Relaxed structures from a DFT study of Be on Si's site in HfSiO4 (I41/amd)

They can include metastable forms and reference structures, such as a clean host or a free molecule. Learned potentials proposed many of the starting structures, and made any amorphous part.

A periodic cell (BeHf16O64Si15, charge -2), relaxed in r2SCAN with forces of up to 0.28 eV/Å left:
96
Lattice="6.5812 -6.5812 5.9708 6.5812 6.5812 5.9708 -6.5812 -6.5812 5.9708" pbc="T T T"
O -1.224 -1.651 2.661
O 1.224 -1.651 2.662
Si 0 -1.65 3.726
Hf 3.189 1.644 3.726
O 3.287 -2.863 4.147
O 3.289 -0.437 4.146
O 0 -2.873 4.802
O 0 -0.459 4.825
Hf 0 -4.937 5.224
Si 3.289 -1.648 5.225
O -4.478 -4.936 5.624
O -2.063 -4.937 5.649
O 2.064 -4.937 5.648
O 4.478 -4.936 5.623
O 4.506 1.645 5.645
O 2.069 1.645 5.658
O 2.073 -1.649 6.303
O 4.5 -1.648 6.304
Si -3.287 -4.936 6.723
Si 3.287 -4.936 6.723
Hf 6.583 -1.747 6.723
Hf 0 -1.628 6.716
Si 3.293 1.644 6.718
Hf 6.583 5.037 6.721
O 0.001 -6.155 7.133
O 6.582 -6.158 7.109
O 0.001 -3.717 7.133
O 6.582 -3.717 7.114
O 6.581 0.419 7.136
O 6.581 2.871 7.135
O -3.286 -6.161 7.787
O 3.286 -6.16 7.788
O -3.285 -3.712 7.788
O 3.286 -3.713 7.788
O 3.294 0.425 7.797
O 3.294 2.864 7.797
Hf -3.296 -8.221 8.21
Hf 3.296 -8.221 8.212
Si 0 -4.936 8.221
Be 6.583 -4.929 8.209
Hf 3.298 -1.652 8.21
Si 6.582 1.645 8.199
O -1.219 -8.224 8.623
O 1.22 -8.224 8.623
O -1.22 -1.65 8.623
O 1.22 -1.65 8.622
O 5.357 -1.641 8.633
O 7.806 -1.641 8.634
O -1.226 -4.936 9.286
O 1.226 -4.936 9.285
O 5.361 -4.935 9.309
O 7.802 -4.935 9.31
O 5.362 1.645 9.287
O 7.801 1.645 9.288
Si 0 -8.225 9.702
Hf 3.393 -4.937 9.701
Si 0 -1.649 9.701
Si 6.581 -1.641 9.698
Hf 3.273 1.645 9.705
Hf 9.889 1.646 9.701
O 3.296 -9.445 10.117
O 3.294 -7.018 10.116
O 3.293 -2.854 10.116
O 9.871 -2.854 10.116
O 3.294 -0.427 10.118
O 9.87 -0.428 10.118
O 0 -9.45 10.762
O -0.001 -7.012 10.774
O -0.001 -2.862 10.774
O 6.582 -2.833 10.797
O 0 -0.424 10.76
O 6.581 -0.419 10.773
Hf 6.58 -4.936 11.044
Si 3.293 -8.229 11.195
Hf 0.002 -4.938 11.197
Si 3.293 -1.644 11.195
Si 9.871 -1.644 11.196
Hf 0.002 -11.518 11.347
O 2.075 -4.936 11.617
O 4.514 -4.936 11.631
O 2.082 -8.229 12.274
O 4.51 -8.231 12.273
O 2.083 -1.644 12.274
O 4.509 -1.642 12.273
O 8.655 -1.642 12.274
O 11.081 -1.644 12.275
Si 3.288 -4.937 12.69
Hf 6.581 -1.664 12.688
O 6.582 -6.167 13.115
O 6.582 -3.707 13.114
O 3.287 -6.157 13.768
O 3.287 -3.716 13.768
Hf 3.283 -8.233 14.178
Si 6.581 -4.937 14.181
O 5.352 -4.937 15.248
O 7.811 -4.937 15.247

A periodic cell (BeHf16O64Si15, atomic moments summing to 1.6 μB), relaxed in r2SCAN with forces of up to 0.11 eV/Å left:
96
Lattice="6.5812 -6.5812 5.9708 6.5812 6.5812 5.9708 -6.5812 -6.5812 5.9708" pbc="T T T"
O -1.221 -1.661 2.647
O 1.219 -1.657 2.647
Si -0.003 -1.645 3.719
Hf 3.283 1.642 3.732
O 3.293 -2.868 4.147
O 3.284 -0.434 4.147
O 0.001 -2.854 4.809
O -0.015 -0.415 4.782
Hf 0.001 -4.936 5.225
Si 3.286 -1.651 5.224
O -2.081 -4.937 5.64
O 2.083 -4.935 5.641
O 2.071 1.649 5.64
O 4.505 1.645 5.64
O 4.521 -4.952 5.667
O -4.518 -4.925 5.665
O 4.502 -1.652 6.303
O 2.068 -1.644 6.302
Si -3.289 -4.933 6.73
Si 3.291 -4.94 6.731
Hf 6.578 -1.655 6.718
Hf -0.003 -1.64 6.721
Si 3.289 1.646 6.717
Hf 6.584 4.934 6.717
O 0.001 -6.152 7.129
O -0.001 -3.719 7.129
O 6.581 0.429 7.129
O 6.584 2.857 7.13
O 6.594 -6.162 7.155
O 6.569 -3.711 7.151
O -3.278 -6.156 7.8
O 3.275 -6.158 7.803
O -3.275 -3.715 7.802
O 3.28 -3.718 7.802
O 3.29 0.429 7.795
O 3.292 2.862 7.797
Hf -3.289 -8.228 8.211
Hf 3.291 -8.227 8.209
Si -0.001 -4.936 8.211
Be 6.586 -4.93 8.209
Hf 3.29 -1.644 8.209
Si 6.582 1.643 8.209
O -1.215 -8.228 8.625
O 1.218 -8.226 8.624
O -1.217 -1.645 8.624
O 1.216 -1.645 8.627
O 5.362 -1.633 8.62
O 7.803 -1.629 8.618
O -1.216 -4.938 9.29
O 1.213 -4.935 9.291
O 5.357 -4.924 9.264
O 7.806 -4.949 9.269
O 5.366 1.645 9.292
O 7.799 1.644 9.291
Si 0.002 -8.229 9.704
Hf 3.289 -4.934 9.702
Si -0.002 -1.642 9.705
Si 6.585 -1.645 9.69
Hf 3.286 1.647 9.7
Hf 9.878 1.641 9.701
O 3.289 -9.445 10.118
O 3.299 -7.011 10.118
O 3.298 -2.858 10.118
O 9.866 -2.862 10.118
O 3.289 -0.425 10.118
O 9.875 -0.427 10.118
O 0.004 -9.448 10.78
O 0 -7.013 10.782
O 0 -2.861 10.781
O 6.592 -2.874 10.754
O -0.004 -0.424 10.784
O 6.581 -0.437 10.78
Hf 0.002 -11.514 11.242
Si 3.293 -8.229 11.196
Hf -0.002 -4.938 11.195
Hf 6.586 -4.935 11.15
Si 3.296 -1.641 11.196
Si 9.87 -1.644 11.195
O 2.077 -4.937 11.61
O 4.512 -4.941 11.607
O 2.075 -8.233 12.273
O 4.51 -8.225 12.273
O 2.078 -1.64 12.273
O 4.513 -1.649 12.273
O 8.653 -1.648 12.273
O 11.088 -1.639 12.273
Si 3.295 -4.938 12.686
Hf 6.585 -1.65 12.691
O 6.583 -6.155 13.1
O 6.582 -3.716 13.101
O 3.291 -6.154 13.766
O 3.292 -3.721 13.765
Hf 3.289 -8.229 14.182
Si 6.582 -4.936 14.181
O 5.362 -4.935 15.261
O 7.802 -4.936 15.261

A periodic cell (BeHf16O64Si15, charge +2, atomic moments summing to 1.7 μB), relaxed in r2SCAN with forces of up to 0.31 eV/Å left:
96
Lattice="6.5812 -6.5812 5.9708 6.5812 6.5812 5.9708 -6.5812 -6.5812 5.9708" pbc="T T T"
O -1.192 -1.587 2.605
O 1.194 -1.587 2.606
Si 0.001 -1.626 3.72
Hf 3.276 1.645 3.765
O 3.28 -2.864 4.149
O 3.291 -0.433 4.15
O 0.001 -2.861 4.777
O 0.001 -0.434 4.82
Hf 0.001 -4.935 5.234
Si 3.296 -1.649 5.228
O -4.538 -4.936 5.605
O -2.09 -4.935 5.645
O 2.092 -4.936 5.644
O 4.539 -4.936 5.604
O 4.535 1.646 5.641
O 2.097 1.646 5.697
O 2.085 -1.651 6.316
O 4.527 -1.647 6.295
Si -3.324 -4.936 6.71
Si 3.325 -4.936 6.709
Hf 0.001 -1.655 6.706
Hf 6.582 -1.489 6.708
Si 3.328 1.645 6.736
Hf 6.583 4.781 6.709
O 0 -6.153 7.113
O 6.579 -5.629 7.117
O 6.581 -4.25 7.119
O 0.001 -3.718 7.113
O 6.581 0.451 7.129
O 6.582 2.841 7.13
O -3.338 -6.152 7.789
O 3.34 -6.153 7.789
O -3.339 -3.719 7.79
O 3.339 -3.719 7.789
O 3.338 0.425 7.813
O 3.34 2.865 7.814
Hf -3.285 -8.224 8.213
Hf 3.285 -8.224 8.214
Si 0 -4.936 8.191
Hf 3.285 -1.647 8.213
Si 6.582 1.646 8.234
O -1.216 -8.237 8.637
O 1.217 -8.237 8.638
Be 6.58 -4.935 8.615
O 5.389 -1.702 8.576
O 7.774 -1.702 8.576
O -1.216 -1.635 8.637
O 1.216 -1.634 8.637
O -1.215 -4.936 9.271
O 1.215 -4.936 9.271
O 5.37 1.645 9.297
O 7.793 1.645 9.298
O 5.338 -4.937 9.432
O 7.822 -4.938 9.431
Si 0 -8.236 9.712
Hf 3.303 -4.936 9.737
Si 6.582 -1.664 9.692
Si 0 -1.637 9.712
Hf 3.318 1.646 9.702
Hf 9.845 1.646 9.699
O 3.303 -9.445 10.118
O 3.292 -7.014 10.121
O 3.292 -2.857 10.118
O 9.872 -2.856 10.119
O 3.304 -0.426 10.118
O 9.861 -0.427 10.119
O 6.582 -0.429 10.749
O -0.002 -9.431 10.834
O -0.001 -7.001 10.778
O -0.001 -2.871 10.778
O 6.582 -2.856 10.79
O -0.001 -0.442 10.834
Hf 0.001 -11.518 10.961
Hf 0.001 -4.936 11.134
Si 3.286 -8.231 11.199
Hf 6.582 -4.935 11.222
Si 3.287 -1.641 11.198
Si 9.877 -1.641 11.199
O 2.047 -4.935 11.612
O 4.485 -4.935 11.67
O 2.054 -8.229 12.264
O 4.498 -8.232 12.286
O 2.056 -1.643 12.264
O 4.497 -1.64 12.287
O 8.667 -1.64 12.288
O 11.109 -1.643 12.265
Si 3.253 -4.936 12.709
Hf 6.582 -1.635 12.677
O 6.582 -6.168 13.082
O 6.582 -3.702 13.083
O 3.243 -6.157 13.785
O 3.243 -3.715 13.785
Si 6.582 -4.935 14.113
Hf 3.296 -8.228 14.181
O 5.367 -4.936 15.199
O 7.797 -4.936 15.199

A periodic cell (BeHf16O64Si15, charge -1, atomic moments summing to 0.8 μB), relaxed in r2SCAN with forces of up to 0.30 eV/Å left:
96
Lattice="6.5812 -6.5812 5.9708 6.5812 6.5812 5.9708 -6.5812 -6.5812 5.9708" pbc="T T T"
O -1.223 -1.653 2.653
O 1.224 -1.653 2.653
Si 0 -1.647 3.721
Hf 3.238 1.647 3.731
O 3.289 -2.863 4.145
O 3.285 -0.431 4.144
O 0.001 -2.865 4.803
O 0 -0.44 4.808
Hf 0.001 -4.935 5.223
Si 3.289 -1.646 5.222
O -4.494 -4.933 5.637
O -2.07 -4.934 5.642
O 2.071 -4.934 5.643
O 4.495 -4.933 5.638
O 2.068 1.646 5.644
O 4.506 1.647 5.64
O 2.071 -1.645 6.299
O 4.503 -1.65 6.302
Si -3.287 -4.934 6.724
Si 3.288 -4.935 6.725
Hf 6.582 -1.694 6.714
Hf 0 -1.632 6.718
Si 3.29 1.647 6.715
Hf 6.582 4.99 6.715
O 0.001 -6.153 7.13
O 6.583 -6.148 7.128
O 0.001 -3.716 7.13
O 6.582 -3.724 7.133
O 6.582 0.424 7.13
O 6.583 2.871 7.13
O -3.28 -6.158 7.792
O 3.282 -6.158 7.793
O -3.28 -3.712 7.793
O 3.282 -3.711 7.793
O 3.291 0.426 7.793
O 3.291 2.866 7.794
Hf -3.29 -8.224 8.207
Hf 3.292 -8.224 8.207
Si 0.001 -4.935 8.216
Be 6.584 -4.94 8.212
Hf 3.292 -1.645 8.209
Si 6.581 1.648 8.2
O -1.219 -8.225 8.622
O 1.22 -8.224 8.622
O -1.219 -1.644 8.623
O 1.22 -1.645 8.623
O 5.359 -1.634 8.623
O 7.805 -1.634 8.623
O -1.224 -4.935 9.286
O 1.224 -4.934 9.287
O 5.372 -4.937 9.283
O 7.792 -4.936 9.282
O 5.363 1.647 9.287
O 7.8 1.647 9.287
Si 0 -8.225 9.701
Hf 3.346 -4.935 9.7
Si 0 -1.643 9.701
Si 6.582 -1.641 9.692
Hf 3.28 1.647 9.698
Hf 9.884 1.646 9.7
O 3.292 -9.444 10.116
O 3.296 -7.012 10.115
O 3.297 -2.857 10.114
O 9.866 -2.856 10.114
O 3.292 -0.424 10.117
O 9.872 -0.424 10.117
O 0 -9.448 10.77
O 0 -7.01 10.777
O 0 -2.859 10.776
O 6.582 -2.849 10.778
O 0 -0.421 10.771
O 6.582 -0.423 10.774
Hf 6.582 -4.934 11.097
Si 3.293 -8.227 11.194
Hf -0.001 -4.933 11.193
Si 3.293 -1.642 11.194
Si 9.871 -1.642 11.193
Hf 0.001 -11.515 11.291
O 2.076 -4.934 11.61
O 4.514 -4.934 11.616
O 2.079 -8.231 12.273
O 4.511 -8.226 12.271
O 2.078 -1.639 12.273
O 4.511 -1.643 12.271
O 8.653 -1.643 12.27
O 11.085 -1.639 12.273
Si 3.292 -4.935 12.685
Hf 6.582 -1.655 12.687
O 6.582 -6.159 13.105
O 6.582 -3.709 13.105
O 3.289 -6.154 13.764
O 3.289 -3.716 13.765
Hf 3.291 -8.227 14.18
Si 6.581 -4.935 14.18
O 5.355 -4.935 15.253
O 7.807 -4.935 15.254

A periodic cell (BeHf16O64Si15, charge +1, atomic moments summing to 0.8 μB), relaxed in r2SCAN with forces of up to 0.40 eV/Å left:
96
Lattice="6.5812 -6.5812 5.9708 6.5812 6.5812 5.9708 -6.5812 -6.5812 5.9708" pbc="T T T"
O -1.193 -1.594 2.605
O 1.194 -1.594 2.605
Si 0 -1.623 3.721
Hf 3.263 1.645 3.749
O 3.274 -2.86 4.145
O 3.29 -0.432 4.148
O 0.001 -2.861 4.776
O 0 -0.438 4.822
Hf 0 -4.936 5.238
Si 3.292 -1.647 5.227
O -4.515 -4.936 5.601
O -2.082 -4.935 5.642
O 2.083 -4.936 5.64
O 4.515 -4.936 5.6
O 4.531 1.646 5.644
O 2.09 1.646 5.69
O 4.523 -1.65 6.296
O 2.081 -1.646 6.314
Si -3.313 -4.936 6.714
Si 3.314 -4.936 6.713
Hf 0 -1.645 6.716
Hf 6.583 -1.515 6.705
Si 3.32 1.645 6.733
Hf 6.584 4.808 6.705
O 0.001 -6.156 7.118
O 6.581 -5.675 7.116
O 6.583 -4.211 7.12
O 0.001 -3.715 7.118
O 6.581 0.447 7.123
O 6.581 2.847 7.124
O -3.318 -6.154 7.79
O 3.319 -6.153 7.79
O -3.318 -3.717 7.791
O 3.319 -3.719 7.791
O 3.334 0.424 7.809
O 3.335 2.867 7.81
Hf -3.278 -8.217 8.212
Hf 3.278 -8.216 8.216
Si 0 -4.936 8.196
Hf 3.277 -1.655 8.215
Si 6.582 1.647 8.226
O -1.216 -8.243 8.641
O 1.216 -8.243 8.64
Be 6.581 -4.934 8.57
O 5.388 -1.696 8.575
O 7.775 -1.697 8.576
O -1.216 -1.63 8.64
O 1.217 -1.63 8.639
O -1.217 -4.936 9.273
O 1.218 -4.936 9.273
O 5.369 1.646 9.291
O 7.794 1.646 9.292
O 5.348 -4.936 9.409
O 7.814 -4.937 9.41
Si 0 -8.235 9.714
Hf 3.317 -4.935 9.725
Si 6.581 -1.666 9.691
Si 0 -1.638 9.713
Hf 3.305 1.646 9.704
Hf 9.858 1.646 9.7
O 3.308 -9.442 10.115
O 3.292 -7.013 10.118
O 3.293 -2.858 10.118
O 9.871 -2.857 10.118
O 3.309 -0.429 10.115
O 9.855 -0.43 10.115
O 6.582 -0.429 10.747
O -0.001 -9.425 10.843
O -0.001 -7.002 10.78
O -0.001 -2.87 10.78
O 6.582 -2.852 10.793
O -0.001 -0.448 10.841
Hf 0.002 -11.518 11.035
Hf 0.002 -4.935 11.129
Si 3.291 -8.228 11.197
Hf 6.58 -4.936 11.21
Si 3.291 -1.643 11.197
Si 9.873 -1.643 11.198
O 2.05 -4.936 11.617
O 4.493 -4.936 11.662
O 2.059 -8.232 12.265
O 4.502 -8.228 12.283
O 2.059 -1.639 12.265
O 4.501 -1.644 12.284
O 8.663 -1.644 12.285
O 11.104 -1.639 12.266
Si 3.262 -4.936 12.704
Hf 6.581 -1.645 12.686
O 6.582 -6.167 13.093
O 6.583 -3.705 13.093
O 3.248 -6.158 13.781
O 3.248 -3.714 13.78
Si 6.582 -4.936 14.131
Hf 3.304 -8.236 14.182
O 5.369 -4.936 15.221
O 7.795 -4.935 15.22

A periodic cell (BeHf16O64Si15, charge +1, atomic moments summing to 2.5 μB), relaxed in r2SCAN with forces of up to 0.47 eV/Å left:
96
Lattice="6.5812 -6.5812 5.9708 6.5812 6.5812 5.9708 -6.5812 -6.5812 5.9708" pbc="T T T"
O -1.217 -1.647 2.626
O 1.216 -1.646 2.625
Si 0 -1.62 3.703
Hf 3.32 1.645 3.737
O 3.295 -2.868 4.148
O 3.279 -0.43 4.145
O -0.005 -0.349 4.723
O 0.001 -2.815 4.809
Hf 0.003 -4.922 5.223
Si 3.286 -1.649 5.226
O -2.088 -4.928 5.635
O 2.097 -4.929 5.638
O 2.073 1.648 5.635
O 4.508 1.641 5.638
O -4.533 -4.969 5.679
O 4.547 -4.966 5.688
O 4.499 -1.653 6.307
O 2.062 -1.639 6.299
Si -3.295 -4.942 6.73
Si 3.303 -4.941 6.733
Hf 6.583 -1.694 6.729
Hf -0.001 -1.637 6.736
Si 3.288 1.643 6.718
Hf 6.581 4.858 6.693
O 0 -6.142 7.124
O 0.001 -3.714 7.125
O 6.581 0.407 7.135
O 6.581 2.831 7.132
O 6.578 -6.174 7.165
O 6.581 -3.71 7.163
O -3.268 -6.16 7.804
O 3.275 -6.157 7.812
O -3.278 -3.724 7.81
O 3.285 -3.726 7.817
O 3.289 0.43 7.798
O 3.296 2.862 7.794
Hf -3.284 -8.23 8.209
Hf 3.286 -8.232 8.209
Si -0.007 -4.929 8.203
Be 6.585 -4.916 8.19
Hf 3.293 -1.639 8.209
Si 6.583 1.615 8.218
O -1.216 -8.221 8.623
O 1.217 -8.219 8.624
O 1.217 -1.651 8.627
O -1.214 -1.649 8.626
O 5.357 -1.616 8.629
O 7.804 -1.617 8.628
O 5.354 -4.94 9.244
O 7.804 -4.937 9.244
O -1.213 -4.939 9.291
O 1.201 -4.94 9.292
O 5.369 1.643 9.297
O 7.798 1.644 9.297
Si 0 -8.226 9.702
Hf 3.23 -4.937 9.717
Si 0 -1.642 9.708
Si 6.58 -1.634 9.693
Hf 3.293 1.64 9.696
Hf 9.876 1.64 9.694
O 3.289 -9.447 10.118
O 3.304 -7.009 10.117
O 3.3 -2.867 10.119
O 9.864 -2.864 10.118
O 3.291 -0.427 10.117
O 9.874 -0.425 10.118
O 6.573 -2.88 10.741
O 0 -9.452 10.77
O 0 -7.018 10.785
O 0 -2.878 10.78
O 0.001 -0.434 10.795
O 6.583 -0.435 10.797
Hf 0.009 -11.491 11.208
Si 3.297 -8.23 11.197
Hf -0.008 -4.972 11.203
Hf 6.589 -4.901 11.216
Si 3.295 -1.643 11.194
Si 9.868 -1.643 11.193
O 2.069 -4.94 11.611
O 4.507 -4.932 11.6
O 2.083 -8.233 12.277
O 4.52 -8.219 12.269
O 4.512 -1.65 12.273
O 8.651 -1.65 12.273
O 2.072 -1.643 12.269
O 11.09 -1.642 12.27
Si 3.295 -4.937 12.687
Hf 6.58 -1.631 12.7
O 6.584 -6.142 13.095
O 6.584 -3.713 13.103
O 3.293 -6.151 13.767
O 3.286 -3.719 13.764
Hf 3.291 -8.222 14.179
Si 6.583 -4.932 14.187
O 5.368 -4.928 15.268
O 7.8 -4.928 15.266

A periodic cell (BeHf42O168Si41, charge -2), relaxed in r2SCAN:
252
Lattice="-13.1625 0 5.9708 -6.5812 -13.1625 0 3.2906 3.2906 14.927" pbc="T T T"
O -4.497 -8.226 0.334
Si -3.291 -4.936 0.748
O -6.58 -12.737 1.135
O -6.58 -10.299 1.138
O -9.88 -12.742 1.819
O -3.287 -6.152 1.828
O -3.295 -3.72 1.826
Be -6.581 -11.515 2.239
Si -6.582 -4.953 2.234
Hf -3.283 -1.637 2.237
O -5.365 -1.652 2.648
O -7.804 -8.218 2.66
O -5.356 -8.217 2.66
O -1.225 -1.653 2.657
O -11.939 -11.517 3.322
O -7.801 -11.516 3.343
O -7.799 -4.937 3.318
O -5.366 -4.939 3.319
Hf -9.767 -11.518 3.732
Si -6.581 -8.221 3.726
Hf -9.873 -4.938 3.73
Hf -3.291 -4.937 3.727
Si -6.579 -1.648 3.73
O -9.873 -9.432 4.146
O -9.871 -2.865 4.142
O -3.292 -0.44 4.145
O -9.874 -7.002 4.152
O -3.286 -7.002 4.154
O -3.294 -2.871 4.151
O -13.16 -9.431 4.813
O -6.58 -9.409 4.828
O -13.16 -6.997 4.813
O -6.582 -6.997 4.804
O -6.579 -2.865 4.81
O -0.001 -0.462 4.827
O -6.579 -0.434 4.811
Hf -6.583 -11.516 5.073
Hf -13.138 -11.513 5.212
Si -9.874 -8.223 5.227
Hf -13.162 -4.908 5.239
Hf -6.581 -4.939 5.224
Si -9.87 -1.648 5.223
Si -3.293 -1.65 5.225
O -17.63 -11.516 5.623
O -15.214 -11.516 5.643
O -11.084 -4.933 5.638
O -8.654 -4.933 5.64
O -4.507 -4.938 5.641
O -2.073 -4.938 5.643
O -11.091 -11.516 5.656
O -8.65 -11.517 5.661
O -15.23 -8.218 6.301
O -11.09 -8.222 6.309
O -8.661 -8.217 6.311
O -4.501 -8.218 6.314
O -8.65 -1.652 6.298
O -2.081 -1.655 6.31
O -11.08 -1.647 6.302
O -4.509 -1.65 6.307
Si -16.437 -11.516 6.722
Si -9.871 -11.517 6.722
Hf -13.165 -8.221 6.719
Hf -6.581 -8.245 6.712
Si -9.871 -4.932 6.719
Si -3.291 -4.938 6.72
Hf -6.585 -1.64 6.716
Hf -13.164 -1.537 6.717
O -13.161 -10.294 7.134
O -6.585 -10.282 7.141
O -6.582 -6.154 7.13
O -13.162 -6.148 7.136
O -13.163 -3.712 7.125
O -6.579 -3.719 7.132
O -6.58 0.428 7.132
O -0.002 0.41 7.14
O -16.44 -10.292 7.791
O -9.874 -10.3 7.807
O -3.288 -6.152 7.803
O -9.874 -6.149 7.798
O -9.867 -3.719 7.8
O -3.293 -3.723 7.799
O -9.859 0.423 7.79
O -3.295 0.427 7.806
Si -13.177 -11.514 8.212
Si -6.587 -11.517 8.185
Hf -16.461 -8.235 8.212
Hf -9.871 -8.227 8.21
Hf -3.292 -8.228 8.226
Si -13.163 -4.92 8.205
Si -6.582 -4.939 8.208
Hf -9.882 -1.633 8.209
Hf -3.291 -1.646 8.211
O -14.378 -8.219 8.624
O -11.945 -8.221 8.629
O -7.803 -8.22 8.628
O -5.363 -8.22 8.631
O -11.939 -1.654 8.629
O -7.798 -1.651 8.621
O -1.221 -1.653 8.627
O -5.365 -1.649 8.626
O -18.524 -11.516 9.313
O -14.384 -11.517 9.295
O -11.95 -11.516 9.286
O -14.378 -4.934 9.291
O -11.947 -4.935 9.29
O -7.798 -4.937 9.29
O -5.365 -4.939 9.288
O -1.22 1.643 9.284
O 1.209 1.646 9.282
Hf -16.561 -11.515 9.7
Si -13.165 -8.222 9.704
Si -6.584 -8.225 9.704
Hf -9.874 -4.933 9.701
Hf -3.29 -4.942 9.707
Si -13.163 -1.65 9.694
Si -6.585 -1.648 9.701
Si -0.001 -1.649 9.7
Hf -3.298 1.643 9.702
O -16.452 -9.433 10.12
O -9.872 -9.442 10.12
O -9.871 -7.009 10.119
O -3.287 -7.013 10.124
O -9.869 -2.869 10.122
O -3.292 -2.864 10.116
O -9.871 -0.437 10.117
O -3.293 -0.433 10.118
O -13.162 -9.437 10.785
O -6.589 -9.445 10.777
O -13.164 -7.007 10.786
O -6.587 -7.007 10.78
O -13.163 -2.874 10.773
O -6.584 -2.866 10.78
O -6.582 -0.435 10.784
O -0.003 -0.432 10.778
Hf -13.19 -11.517 11.178
Si -16.451 -8.223 11.201
Si -9.868 -8.226 11.199
Si -3.286 -8.226 11.224
Hf -13.164 -4.93 11.194
Hf -6.582 -4.94 11.197
Si -9.871 -1.647 11.196
Si -3.292 -1.65 11.198
Hf -0.006 1.646 11.181
O -17.676 -11.516 11.631
O -15.233 -11.515 11.63
O -11.089 -4.939 11.61
O -8.657 -4.937 11.61
O -4.507 -4.935 11.601
O -2.073 -4.934 11.6
O -4.516 1.64 11.606
O -2.083 1.639 11.605
O 2.07 1.644 11.596
O -15.234 -8.224 12.282
O -11.088 -8.225 12.275
O -8.654 -8.227 12.278
O -4.523 -8.226 12.266
O -11.083 -1.653 12.281
O -4.511 -1.651 12.273
O -8.654 -1.647 12.277
O -2.072 -1.648 12.273
Hf -13.162 -8.228 12.69
Hf -6.561 -8.229 12.695
Si -9.873 -4.938 12.69
Si -3.29 -4.94 12.685
Hf -13.164 -1.626 12.68
Hf -6.58 -1.644 12.688
Hf -0.001 -1.645 12.688
Si -9.875 1.647 12.693
Si -3.301 1.634 12.686
O -13.162 -10.298 13.103
O -6.592 -10.308 13.092
O -13.16 -6.152 13.105
O -6.589 -6.147 13.097
O -13.161 -3.718 13.1
O -6.583 -3.718 13.1
O -6.585 0.426 13.102
O -0.003 0.426 13.095
O -3.289 -6.159 13.747
O -3.29 -3.717 13.748
O -16.453 -10.3 13.779
O -9.879 -10.308 13.764
O -9.876 -6.154 13.769
O -9.872 -3.722 13.769
O -9.871 0.429 13.776
O -3.297 0.418 13.766
Hf -9.867 -8.232 14.184
Si -13.16 -4.932 14.18
Si -6.584 -4.935 14.181
Hf -3.291 -1.674 14.195
Hf -9.875 -1.645 14.183
Si -6.583 1.644 14.177
Si -0.005 1.642 14.176
Hf -3.285 -8.227 14.332
O -14.376 -8.226 14.598
O -11.945 -8.227 14.593
O -7.809 -8.228 14.603
O -5.396 -8.227 14.578
O -11.944 -1.651 14.598
O -7.801 -1.648 14.595
O -5.37 -1.647 14.592
O -1.214 -1.645 14.592
O -14.377 -4.935 15.259
O -11.945 -4.933 15.261
O -7.805 -4.933 15.255
O -5.374 -4.935 15.261
O -7.798 1.645 15.258
O -5.367 1.641 15.258
O -1.226 1.64 15.251
O 1.205 1.644 15.257
Si -13.158 -8.226 15.677
Si -6.585 -8.227 15.681
Hf -3.289 -5.045 15.677
Hf -9.869 -4.938 15.679
Si -6.583 -1.649 15.674
Hf -9.879 1.65 15.674
Hf -3.291 1.637 15.672
O -16.451 -9.44 16.096
O -9.873 -9.446 16.085
O -9.872 -7.012 16.087
O -9.872 -2.861 16.088
O -3.291 -2.87 16.081
O -9.874 -0.43 16.088
O -3.293 -0.434 16.089
O -13.156 -9.448 16.748
O -13.155 -7.005 16.748
O -6.589 -7.003 16.747
O -6.582 -0.429 16.75
O -13.163 -2.864 16.752
O -6.586 -2.863 16.755
Si -9.859 -8.229 17.173
Hf -13.16 -4.938 17.169
Hf -6.572 -4.946 17.168
Si -9.873 -1.645 17.169
Hf -6.582 1.647 17.164
O -11.085 -4.928 17.581
O -8.655 -4.928 17.578
O -8.657 1.642 17.57
O -4.506 1.64 17.577
O -15.213 -8.226 18.239
O -11.086 -8.227 18.242
O -11.093 -1.645 18.243
O -8.654 -1.642 18.244
Hf -13.168 -8.227 18.669
Si -9.867 -4.924 18.662
Si -9.876 1.648 18.652
O -13.152 -6.144 19.067
O -13.163 -3.717 19.071
O -6.573 2.854 19.065
O -9.876 0.425 19.716
O -9.874 2.867 19.714
Si -13.159 -4.933 20.153
O -11.949 -1.645 20.563
